Calculated properties

Q: What does DFT-LDA give for a nanosheet of hexagonal boron nitride (BN) (No. 187) (2 layers)?
A: The theoretical smallest direct gap is 4.372 eV.
In experiments on BN (hexagonal (layered), P63/mmc), the smallest direct gap is 6.42 eV (film, 300 K, photocurrent excitation spectroscopy).

Q: What does DFT (PBEsol) give for MnP-type platinum silicide?
A: The length of lattice vector a is 5.573 Å, the cell length b is 3.609 Å and the c lattice constant is 5.923 Å.
In experiments on it, a = 5.93 Å (oP8, on the paper's own axes).

Q: What does PET-MAD-S 1.6 (machine-learned potential) give for orthorhombic MgCdZn₂O₄(010) (No. 38) (12.0 Å film)?
A: The surface energy σ is 2.69 J/m^2.

Q: What does DFT-LDA give for a nanosheet of rhombohedral Sb₂Se₂Te (No. 160) (1 layer) (remark: doubtful)?
A: The electron affinity χ is 4.83 eV.

Q: What does MACE-MPA-0 (machine-learned potential) give for the (001) surface of monoclinic yttrium niobate (YNbO₄) (No. 13) (5.3 Å film)?
A: The surface energy σ is 0.75 J/m^2.

Q: What does PET-OMAD-S (machine-learned potential) give for the (112̄0) surface of hexagonal tantalum monosulfide (TaS) (No. 187) (4.9 Å film)?
A: The surface energy σ is 1.24 J/m^2.

Task: estimate the r2SCAN meta-GGA result for a Pb substitutional on Sb in half-Heusler ZrCoSb (1 in 8) (remark: doubtful: the moment doesn't fit the electron count, so bands are partly filled on this k-mesh).
Answer: net spin magnetisation per cell 0.743 μB and highest spin magnetic moment among all atomic sites 0.093 μB

Q: What does r2SCAN+SOC give for the neutral Ir vacancy in rhombohedral MoIr (No. 166) (32-atom cell)?
A: The DOS within ~0.4 eV of E_F is 0.801 states/eV per atom.

Task: estimate the SCAN result for a nanosheet of HfZrSeO₅ (remark: doubtful).
Answer: ionization energy 5.14 eV

Q: What does DFT (PBE) give for tetragonal Mo₂Ga₅(100) (No. 127) (4.6 Å film)?
A: The mean distance to the closest neighbouring atom is 2.551 Å, the slab thickness between the outermost nuclei is 4.642 Å and the minimum distance between any two atoms is 2.513 Å.

Task: estimate the DFT-LDA result for the (001) surface of CrSi (P213) (11.4 Å film) (remark: doubtful: it includes the strain energy of another functional's geometry).
Answer: surface energy σ 2.59 J/m^2

Q: What does HSE06@PBE give for trigonal MgZnTe₂(112̄0) (No. 156) (4.4 Å film)?
A: The theoretical bandgap is 3.61 eV.

Task: estimate the DFT-LDA result for the (001) surface of YInN2 (I41/amd) (11.6 Å film).
Answer: electron affinity χ 4.04 eV

Q: What does r2SCAN meta-GGA give for a Zn substitutional on Ga in tetragonal InGaAl₂N₄ (No. 111) (1 in 4)?
A: The theoretical widest DOS gap near the Fermi level E_F is 2.248 eV and the theoretical electronic gap between occupied and empty levels is 0.000 eV.

Task: estimate the PET-OMat-S (machine-learned potential) result for tetragonal Ti₂VN₃(001) (No. 139) (12.5 Å film).
Answer: surface energy σ 0.85 J/m^2

Task: estimate the LAK result for B11 TiAg.
Answer: DOS within ~0.4 eV of E_F 0.489 states/eV per atom

Q: What does MACE-MPA-0 (machine-learned potential) give for trigonal BaSr₂Sn₃O₉ (No. 164)?
A: The cell volume per atom is 14.1 Å³/atom.

Task: estimate the r2SCAN meta-GGA result for triclinic InAl₂Sb₃ (No. 1).
Answer: theoretical widest DOS gap near the Fermi level E_F 1.227 eV and theoretical electronic gap between occupied and empty levels 1.227 eV

Q: What does DFT (PBEsol) give for the neutral Pt vacancy (site 1 of 3) in monoclinic Pt₃PdSi₄ (No. 6) (32-atom cell)?
A: The average outward relaxation of the first-neighbor shell around the defect is -0.104 Å and the maximum atomic displacement in the host lattice is 0.228 Å.

Q: What does AM05 give for monoclinic AgAsO₂(001) (No. 5) (18.9 Å film)?
A: The ionization energy is 5.04 eV.

Q: What does DFT (PBE) give for orthorhombic Hf₄ZrNbC₂N₄ (No. 38) (remark: doubtful: it includes the strain energy of another functional's geometry)?
A: The ΔH_mix relative to Hf₂ZrCN₂ (I4mm) and Hf₂NbCN₂ (I4mm) is -0.316 meV/atom.

Q: What does DFT (PBE) give for PdZnAl4 (I422) (remark: without LO-TO splitting)?
A: The highest Γ-point phonon frequency is 323 cm-1.

Q: What does HSE06@PBE give for monoclinic Bi₂Sb₂S₃Te₃ (No. 8)?
A: The theoretical widest DOS gap near the Fermi level E_F is 0.552 eV and the theoretical electronic gap between occupied and empty levels is 0.552 eV.

Q: What does rev-vdW-DF2 give for the neutral Se vacancy (next to 3 Hf) in trigonal WHfS₂Se₂ (No. 156) (24-atom cell)?
A: The DOS within ~0.4 eV of E_F is 0.259 states/eV per atom.